Computed values

| formula | space group | case | experiment | method | remark | result |
|---|---|---|---|---|---|---|
| monoclinic V3LiO6 | Cm | - | - | DFT (r2SCAN) | - | maximum atomic magnetic moment μ_max 1.33 μ_B; saturation magnetisation μ_0M_s 0.48 T |
| orthorhombic rubidium hydroxide | Amm2 | - | RbOH (orthorhombic): formation enthalpy -413 kJ/mol, or -1.43 eV/atom (298 K) | r²SCAN+rVV10 | - | formation enthalpy -1.42 eV atom⁻¹ |
| PdAs2 | Pa-3 | compare: elements | volume 17.87 Å³/atom (diffraction) | RPBE | - | GGA-RPBE atomic volume 19.11 Å^3/atom; ΔEf (RPBE) -0.240 eV atom⁻¹ |
| orthorhombic Rh3Th2Si5 | Ibam | - | - | DFT (r2SCAN) | - | formation enthalpy -1.04 eV atom⁻¹ |
| KTaS3 | Cmc21 | - | - | DFT (r2SCAN) | - | formation enthalpy -1.31 eV atom⁻¹ |
| monoclinic BeZnCuSe3 | Cc | - | - | DFT (r2SCAN) | - | formation enthalpy -0.60 eV atom⁻¹ |
| trigonal CdNa2S2 | P3_221 | - | - | r²SCAN+rVV10 | - | net spin moment 0.00 μ_B/atom |
| tetragonal PbInHf6 | P4/mmm | - | - | DFT (r2SCAN) | - | formation enthalpy -0.14 eV atom⁻¹ |
| monoclinic RhPtCa2O6 | P2_1/c | - | - | a test of r²SCAN's magnetic order (no splitting calculated) | - | average altermagnetic spin splitting (HSE06) 0.000 eV |
| monoclinic Li3B4N5 | Cm | - | - | DFT (r2SCAN) | - | calculated VBM–CBM gap 1.20 eV |
| U3GeN4 | P4/mmm | - | - | DFT (r2SCAN) | the magnetic order is undecided | net spin moment 0.00 μ_B/atom |
| hexagonal SnIrZr | P-62c | - | SnIrZr (P-62m): volume 18.88 Å³/atom (diffraction) | DFT (r2SCAN) | - | V/N 19.2 Å^3/atom |
| rhombohedral AcAlF6 | R-3m | - | - | r²SCAN+rVV10 | - | formation enthalpy -4.27 eV atom⁻¹ |
| LiMgMn3O12 | R3 | no spin | - | DFT-PBE | - | formation enthalpy -1.48 eV atom⁻¹ |
| orthorhombic LiPN2 | Pna2_1 | - | - | an optimally tuned hybrid | - | calculated VBM–CBM gap 7.31 eV |
| cubic Pd3AgS4 | Pm-3n | - | - | DFT (r2SCAN) | - | maximum atomic magnetic moment μ_max 0.04 μ_B; saturation magnetisation μ_0M_s 0.02 T; modulus of the electron spin polarization P(EF) 16 %; ferromagnetic stabilization energy relative to the lowest competing magnetic order 1.2 meV per magnetic atom |
| monoclinic Se3S5Br4 | Cm | - | - | r²SCAN+D4 | - | ρ 3.09 g/cm^3 |
| monoclinic Al3La2I12Br3 | C2 | - | - | DFT (r2SCAN) | - | formation enthalpy -1.27 eV atom⁻¹ |
| tetragonal NbCs2OBr5 | P4/nmm | - | - | G0W0 from r²SCAN | - | minimum over k of Ec(k) − Ev(k) in r2SCAN-based G0W0 3.93 eV; offset of the smallest direct gap above the band gap in G0W0 starting from r2SCAN 0.00 eV |
| cubic AlKRb2F6 | Fm-3m | - | - | hybrid DFT (HSE06) | - | calculated VBM–CBM gap 8.72 eV |
| Cu3Mn4ThO12 | Im-3 | - | - | r²SCAN+U | - | ρ 6.94 g/cm^3; energy relative to the most stable decomposition products -7 meV/atom; electronic density of states at the Fermi level N(EF) 0.20 per eV per atom |
| rhombohedral InAu5 | R32 | - | - | DFT (r2SCAN) | - | shear modulus G 17 GPa; Young's modulus 50 GPa |
| KLuW2O8 | C2/c | - | - | DFT (r2SCAN) | - | ρ 7.61 g/cm^3; energy relative to the most stable decomposition products -43 meV/atom; atomisation energy per atom 6.39 eV atom⁻¹ |
| dolomite-type SrSn(BO3)2 | R-3 | - | - | PBEsol, fully quasi-harmonic | - | PBEsol orientation-averaged coefficient of linear thermal expansion α at 300 K in the full quasiharmonic approximation 4.7 ppm/K |
| monoclinic N2H3I3 | P2_1/m | - | - | r²SCAN+D4 | - | net spin moment 0.00 μ_B/atom |
| monoclinic iron(II) niobate | C2/m | - | FeNb2O6 (Pbcn): volume 11.43 Å³/atom (diffraction) | r²SCAN+U | - | V/N 11.7 Å^3/atom |
| orthorhombic Nb2LiN4 | Pmm2 | - | - | a learned potential, on a structure that the potential relaxed and DFT didn't | - | volume after relaxation with a machine-learning interatomic potential instead of DFT 13.12 Å^3/atom; ΔEf with both energy and relaxation from an ML potential instead of DFT -0.514 eV atom⁻¹; MLIP energy above competing phases (MLIP-relaxed structure, no DFT relaxation) 484 meV/atom |
| rhombohedral TaRhHg2O6 | R32 | - | - | DFT (r2SCAN) | - | net spin moment 0.00 μ_B/atom |
| hexagonal Cd3K2CsP3 | P6_3/mcm | - | - | DFT (r2SCAN) | - | ρ 3.97 g/cm^3; energy relative to the most stable decomposition products 23 meV/atom; atomisation energy per atom 2.21 eV atom⁻¹ |
| orthorhombic InPtYb | Pnma | - | - | DFT (r2SCAN) | - | ρ 12.29 g/cm^3; energy relative to the most stable decomposition products -55 meV/atom; atomisation energy per atom 4.40 eV atom⁻¹; electronic density of states at the Fermi level N(EF) 0.85 per eV per atom |
| cubic rubidium cobalt trichloride | Pm-3m | - | RbCoCl3 (P63/mmc): ordered moment 3.19 μB (for Co, give or take 0.14, the moment's component along c, at 1.5 K, by neutron diffraction, on a powder) | r²SCAN+U+rVV10 | - | maximum atomic magnetic moment μ_max 2.64 μ_B; saturation magnetisation μ_0M_s 0.00 T; ferromagnetic stabilization energy relative to the lowest competing magnetic order -84 meV per magnetic atom |
| orthorhombic NiRb2S2 | Immm | - | - | DFT (r2SCAN) | - | calculated VBM–CBM gap 0.97 eV |